[r2SCAN+D3] dimorphite (tetraarsenic trisulfide): theoretical Eg^dir = 2.16 eV
[B3LYP] half-Heusler titanium cobalt antimonide (F-43m, no. 216): volume per atom = 17.0 Å³ per atom
[r2SCAN] titanite (calcium titanium silicate) (C2/c, no. 15): volume per atom = 11.5 Å³ per atom; vs measured: volume = 11.45 Å³/atom (diffraction)
[BLYP] TlTiO(PO4) (Pna21): theoretical electronic band gap = 2.76 eV
[r2SCAN] B20 GaPd: unit cell dimension a = 4.909 angstrom; vs measured: a = 4.89 Å (FeSi type)
[r2SCAN] manganese orthosilicate (Pnma, no. 62): volume per atom = 11.5 Å³ per atom; vs measured: volume = 11.62 Å³/atom (diffraction)
[HSE06] beta-Ga2Se3 (Cc): formation enthalpy = -0.70 eV atom⁻¹; vs measured: Ga2Se3 (phase not stated): formation enthalpy = -406 kJ/mol (298 K, emf cell)
[HSE06] antifluorite lithium telluride: volume per atom = 22.7 Å³ per atom; vs measured: volume = 22.93 Å³/atom (diffraction)
[B3LYP] kamiokite (Mo₃Fe₂O₈): theoretical electronic band gap = 2.30 eV; vs measured: optical gap = 1.0 eV (taken as a direct gap, at room temperature, from a Tauc plot of absorption, on a single crystal)
[r2SCAN+D3] Ni₃₁Si₁₂ (P321, no. 150): unit cell dimension a = 6.563 angstrom, lattice parameter c = 12.085 angstrom; vs measured: a = 6.671 Å (trigonal P321, diffraction)
[B3LYP] hexagonal lanthanum oxide (P-3m1, no. 164): polycrystalline shear modulus G = 36.4 GPa, effective isotropic Young modulus Y = 99.0 GPa, ν (polycrystalline) = 0.359, single-crystal elastic constant C11 = 202 GPa, single-crystal elastic constant C12 = 118 GPa, single-crystal elastic constant C13 = 77.5 GPa
[PBEsol] rock salt thulium arsenide: unit cell dimension a = 5.654 angstrom; vs measured: a = 5.711 Å (NaCl type)